HSE06 with spin-orbit coupling run on bismuth selenide (Bi₂Se₃) in C2/m finished: minimum direct gap minus fundamental gap from HSE06 with spin-orbit coupling = 0.04 eV, HSE06 energy gap without minus with spin-orbit interaction = 0.28 eV
r²SCANh run on La2MgTiO6 in P21/c finished: volume = 12 A^3/atom [measured: volume 12.10 Å³/atom (diffraction)]
r²SCAN run on La3 Pd2 Rh7 in R3̄m finished: formation energy from the elements = -0.6 eV atom⁻¹
r²SCAN run on Ag1 In3 P2 Te2 in P4̄m2 finished: mass per unit volume = 5.39 g/cm3, formation energy with respect to competing phases = 26 meV atom⁻¹, cohesive energy = 3.02 eV atom⁻¹
r²SCAN run on Ge1 La2 Pt3 in Pmm2 finished: total magnetic moment per atom = 0.0 μ_B/atom
r²SCAN run on Ga1 N4 Ti8 in I4/m, dilute solid solution of rhodium finished: ΔH_sol(Rh) = -1.38 eV, enthalpy of solution of Rh at saturation = -0.09 eV, misfit volume of Rh = -2.7 Å³
r²SCAN run on Gd1 P5 in P2₁/m finished: total magnetic moment per atom = 0.0 μ_B/atom
r²SCAN0 run on Ba9Ca17VO27 in P3m1 finished: mass per unit volume = 4.71 g/cm3, formation energy with respect to competing phases = 97 meV atom⁻¹